HSEsol run on ordered InSb0.5As0.5 (P-4m2), biaxially strained by +2% in the (001) plane (remark: doubtful: the step to a band edge, which was taken from another method's bands, may not hold here) finished: calculated largest eigenvalue gap in the neighborhood of the Fermi level = 0.286 eV, calculated energy of the lowest unoccupied state relative to the highest occupied state = 0.286 eV [expt.: InSb0.5As0.5 (alloy, zinc blende, F-43m): band gap 0.11 eV (film, 5 K, magneto-infrared transmission)]
MACE-MPA-0+D3(BJ) (machine-learned potential) run on ZrGeSi4N8 (Pm) finished: volume = 11.7 Å^3/atom
DFT (PBE) run on SnGe2SeTe2 (P3m1), neutral antisite Ge on the Se sublattice, 24-site supercell, all Δμ = 0 relative to the elemental phases (remark: doubtful) finished: formation enthalpy = 1.74 eV
DFT (PBE) run on CuFe5Se6 (P-3m1) finished: density of electronic states g(E) within roughly 0.4 eV on either side of the Fermi level = 0.913 states/eV per atom, spin polarisation of the electronic states near the Fermi level = -15.29 %, largest single-site spin moment (m_max) = 2.019 Bohr magnetons